Simulation summary

With DFT (LDA), we obtain for TaNb2Mn3 (space group P4/mmm) an atomic volume of 14 Å³ per atom.

With optB88-vdW, we obtain for beta-cristobalite SiO2 (space group I-42d) (-2% uniaxial strain along [110]) an atomic volume of 13 Å³ per atom. When unstrained SiO2 (P3221) is measured, the volume is 12.55 Å³/atom (diffraction).